Simulation summary

crystal & space group & system & observed & theory & remark & volume per atom [Å3/atom] \\
\hline
tetragonal CGe$_{2}$Pb$_{4}$Si & I-42m & - & - & PET-MAD-S 1.6 (machine-learned potential) & - & 27.8 \\
monoclinic Hg$_{2}$AtBr$_{3}$ & Cm & - & - & r²SCAN+D3(BJ) & - & 35.1 \\
orthorhombic ZrIrCu & Cmcm & - & - & r²SCAN+D3(BJ)-ATM+SOC & - & 16.2 \\
orthorhombic Sc$_{4}$GaAs$_{5}$ & Imm2 & - & - & OFR2 & - & 26.7 \\
MgCuO2 & Cmme & +3% uniaxial strain along [010] & - & DFT-PBEsol & - & 9.4 \\
L12 Fe$_{3}$Pt & Pm-3m & -3% (111) biaxial strain & unstrained Fe3Pt (Pm-3m): volume = 12.97 Å³/atom (diffraction) & DFT (LDA) & doubtful & 10.5 \\
K2NaNbO8 & I-42m & - & - & AM05 & - & 14.2 \\
rhombohedral In$_{2}$C$_{3}$N$_{6}$ & R-3c & - & - & DFT (r2SCAN) & - & 14.1 \\
rhombohedral TeS$_{2}$ & R-3m & -1% (0001) biaxial strain & - & DFT (LDA) & - & 23.3 \\
tetragonal Ni$_{2}$AuPb & P4/mmm & - & - & DFT-PBEsol & - & 15.0 \\
monoclinic YAgPb$_{2}$S$_{4}$ & P2/m & - & - & hybrid DFT (HSE06) & - & 23.9 \\
monoclinic Cd$_{4}$S$_{3}$Te & Cm & - & - & N12 & - & 27.1 \\